Computed values

formula & symmetry & lab value & method & Reuss bulk modulus at 300 K from a machine-learning interatomic potential [GPa] \\
\hline
CrO2 & Pbcn & CrO2 (P42/mnm): bulk modulus 235 GPa (powder, high-pressure X-ray diffraction) & a learned potential, Reuss's bound at 300 K, on a structure that the potential relaxed and DFT didn't & 232.0 \\
TbBO3 & C2/c & - & a learned potential, Reuss's bound at 300 K, on a structure that the potential relaxed and DFT didn't & 166.1 \\
V3Co2BeN & Fd-3m & - & a learned potential, Reuss's bound at 300 K, on a structure that the potential relaxed and DFT didn't & 214.7 \\